Simulation summary

crystal & symmetry & system & expt. & theory & remark & result \\
\hline
BeH2 & I-42d & - & - & LAK & - & calculated band gap 5.34 eV \\
orthorhombic Ba$_{2}$Cd$_{2}$In & Immm, no. 71 & - & - & PET-MAD-S 1.6 (machine-learned potential) & - & lowest optical phonon at the zone centre (negative if imaginary) 52.34 cm⁻¹ \\
tetragonal TaVMoRu & P4mm, no. 99 & +1% biaxial strain in the (100) plane & - & r2SCAN-L & - & calculated band gap 0.00 eV \\
orthorhombic GaAlPN & Pmm2, no. 25 & - & - & DFT (LDA) & without LO-TO splitting & highest zone-center phonon frequency 593 cm-1 \\
Ti2Zr4B3C & C2 & - & - & DFT-PBEsol & - & formation energy -0.45 eV/atom \\
trigonal CaLi$_{2}$As$_{2}$ & P$\bar{3}$m1, no. 164 & - & - & DFT-HSE06 & - & calculated band gap 0.00 eV \\
rhombohedral Ti$_{3}$Al$_{2}$ & R$\bar{3}$m, no. 166 & - & - & DFT-PBEsol & - & formation energy -0.30 eV/atom \\
cubic AlN & F$\bar{4}$3m, no. 216 & - & AlN (P63mc): thermal conductivity 260 W/(m K) (ceramic, >99.8% purity) & PET-OMat-S (machine-learned potential) & - & mean lattice thermal conductivity at 300 K 271.8 W/(m K); mean lattice thermal conductivity at 300 K with a single isotope of each element 272.2 W/(m K) \\
NbS2F2 & P-1 & - & - & r2SCAN+D3(BJ) & - & longest distance from Nb to its first shell of neighbours 2.145 Å \\
In4Sb3As & P3m1 & - & - & r2SCAN+SOC & - & formation energy -0.26 eV/atom \\
V2In & I4/mmm & +3% uniaxial strain along [001] & - & DFT-PBEsol & - & resistivity times mean free path, ρλ (in the basal plane) 8.950 10⁻¹⁶ Ω m²; resistivity times mean free path, ρλ (along c) 51.13 10⁻¹⁶ Ω m²; energy relative to the unstrained cell 6.925 meV/atom; uniaxial stress, positive in tension 4.616 GPa \\
MgZrCo4 & F-43m & - & - & AM05 & - & formation energy -0.22 eV/atom \\
tetragonal Mg$_{3}$Rh$_{2}$Cu & P4/mmm, no. 123 & - & - & DFT-HSE06 & - & density of states within about 0.2 eV of the Fermi level 0.263 states/eV per atom \\
tetragonal HfZrRu$_{2}$As$_{2}$ & P$\bar{4}$m2, no. 115 & - & - & DFT-HSE06 & - & formation energy -0.70 eV/atom \\
rhombohedral Ca$_{2}$RhAl$_{3}$ & R$\bar{3}$m, no. 166 & - & - & DFT-r2SCAN & - & resistivity from phonons at 300 K (in the basal plane) 22.54 μΩ cm; resistivity from phonons at 300 K (along c) 18.14 μΩ cm; electron-phonon coupling constant λ 0.357; electrons' mean free path at 300 K 8.431 nm \\
Ta2Hf5 & I4/mmm & - & - & DFT-r2SCAN & - & density of states within about 0.2 eV of the Fermi level 1.365 states/eV per atom \\
In4NAs3 & Pmm2 & on the lattice of In4NP3 & - & MS1 & - & density of states within about 0.2 eV of the Fermi level 0.035 states/eV per atom \\
cubic ScRhNiZn & F$\bar{4}$3m, no. 216 & - & - & HISS & - & volume 14.1 Å³/atom \\
rhombohedral CdSnO$_{3}$ & R3c, no. 161 & - & - & DFT (LDA) & - & volume 12.1 Å³/atom \\
Ca2PI & R-3m & - & volume 29.75 Å³/atom (diffraction) & DFT-PBEsol & - & volume 28.5 Å³/atom \\
tetragonal Ta$_{8}$AlGaGe$_{2}$ & P422, no. 89 & - & - & r2SCAN+SOC & - & volume 16.8 Å³/atom \\
Ti2WRu & Fm-3m & - & - & DFT-HSE06 & - & density of states within about 0.2 eV of the Fermi level 0.776 states/eV per atom; mean Fermi velocity 5.507 10⁵ m/s; shear modulus (Hill average) 43.82 GPa; Young's modulus (Hill average) 123.4 GPa; elastic constant C11 336.4 GPa; elastic constant C12 166.2 GPa \\
rhombohedral Sr$_{2}$AuZn & R3m, no. 160 & - & - & DFT (LDA) & without LO-TO splitting & highest zone-center phonon frequency 192 cm-1 \\
cubic HfIrCo$_{4}$ & F$\bar{4}$3m, no. 216 & - & - & r2SCAN+rVV10 & - & largest spin moment on one atom 1.852 μB \\